Calculated properties

rhombohedral AlVO3 (R-3)
functional: LAK
net magnetic moment: 0.40 μB per atom

rhombohedral ScBiSeTe2 (R3m)
functional: PET-MAD-S 1.6+D3(BJ) (machine-learned potential)
shear modulus (Hill average): 24.70 GPa
Young's modulus (Hill average): 60.90 GPa
elastic constant C11: 81.47 GPa
elastic constant C12: 19.37 GPa
elastic constant C13: 22.32 GPa
elastic constant C33: 55.51 GPa

trigonal ordered Sn0.5Ge0.5S2 (P3m1)
functional: r2SCAN+D3(BJ)
volume: 21.3 Å³ per atom

tetragonal ordered Ge0.9Si0.1 (I-4m2), shear strain of +1.5% between the [100] and [001] directions
functional: PET-OMAD-S (machine-learned potential)
energy relative to the unstrained cell: 0.856 meV/atom
shear stress: 0.792 GPa

cubic SrCuH3 (Pm-3m)
functional: PET-OMat-S (machine-learned potential)
formation energy: -0.32 eV per atom

trigonal AlNbWC (P-3m1)
functional: PBEsol
density of states within about 0.2 eV of the Fermi level: 0.410 states/eV per atom

trigonal GaIn2PAs2 (P3m1), uniaxial strain ε = +2% along [0001]
functional: SevenNet-l3i5 (machine-learned potential)
energy relative to the unstrained cell: 2.812 meV/atom
uniaxial stress, positive in tension: 1.699 GPa

cubic ScN, uniaxial strain ε = -1.2% along [110]
functional: LDA
volume: 10.8 Å³ per atom
experiment: unstrained ScN (Fm-3m): volume 10.94 Å³/atom (diffraction)